Crystal, Symmetry, System, measured, Functional, Volume [Å³ per atom]
CdZnTe2, Cm, +1.5% biaxial strain in the (001) plane, -, bond-order (force field), 31.1
monoclinic V3ZrSe6Te2, #6, -, -, PBE+D3(BJ), 21.4
orthorhombic Ag3Cu3SnSb, #25, +2% biaxial strain in the (001) plane, -, DFT (PBEsol), 16.6
LuYIr6B4, P6/mmm, -, -, PET-OMAD-S (machine-learned potential), 13.1
rock salt titanium carbide, #225, -, volume 10.13 Å³/atom (diffraction), GFN1-xTB (tight binding), 9.8
monoclinic ordered Hf0.5Zr0.5O2, #7, -, -, CHGNet 0.3.0 (machine-learned potential), 11.5
zinc blende aluminum phosphide, -, -, -, PET-OMat-S+D3(BJ) (machine-learned potential), 20.3
orthorhombic Ge3SnZr2O9, #65, at 12 GPa, -, MACE-MPA-0 (machine-learned potential), 13.0
SnSiGe2, P31m, +1.5% biaxial strain in the (0001) plane, -, GFN1-xTB (tight binding), 26.1
tetragonal ScB2AlN4, #111, -, -, DFT (PBEsol), 8.8
orthorhombic TiHf2O6, #21, -, -, DFT (PBEsol), 22.7
TaGe, F-43m, -, -, r2SCAN meta-GGA, 24.6